First-principles data

When C14 Laves phase Cr2Ti is calculated with vdW-DF3-opt2, the V/N is 13.1 Å^3/atom. In experiments on Cr2Ti (P63/mmc), the volume is 14.05 Å³/atom (diffraction). When rock-salt titanium nitride is calculated with MS2, the transverse optical phonon frequency at the Γ point is 546 cm⁻¹. We ran RPBE on aluminum iodide (P21/c) (remark: it relaxed far from the starting structure) and found that its a is 11.037 Å, its lattice constant b is 7.804 Å, its lattice parameter c is 14.382 Å and its β angle is 110.28 °. When dicalcium cuprate (Immm) is calculated with MS2, the bulk modulus B0 is 122 GPa. When YInO3 (P63cm) is calculated with B3LYP, the calculated lowest direct bandgap is 4.10 eV. When dimolybdenum carbide (Pbcn) is calculated with PBE+D3, the V/N is 12.2 Å^3/atom. When Au2Hf (I4/mmm) is calculated with HSE06+D3, the V/N is 17.6 Å^3/atom. We ran HSE on I3KO13V2 (Ima2) and found that its a is 13.723 Å, its lattice constant b is 10.465 Å and its lattice parameter c is 8.224 Å. Experiment gives it a = 14.136, b = 10.201, c = 8.064 Å (293 K, diffraction, on the paper's own axes). When orthorhombic copper germanate (Pmma) is calculated with r2SCAN+D4, the calculated lowest direct bandgap is 1.97 eV. In the lab, CuGeO3 (dehydrated dioptase type, R-3) shows a band gap of 3.47 eV (powder, 300 K, UV-VIS reflectance). When scheelite-type barium molybdate is calculated with PBE+D3 (remark: the highest of several in any direction), the Γ-point LO phonon wavenumber is 888 cm⁻¹. We ran HSE06+D3 on osmium tetroxide (C2/c) and found that its V/N is 16.0 Å^3/atom. In experiments on OsO4 (C2), the volume is 16.43 Å³/atom (diffraction). We ran HSE06+D3 on CsGdHgSe3 (Cmcm) and found that its a is 4.219 Å, its lattice constant b is 15.475 Å and its lattice parameter c is 10.985 Å. In the lab, it shows a = 4.276, b = 15.877, c = 11.114 Å (153 K, diffraction, on the paper's own axes).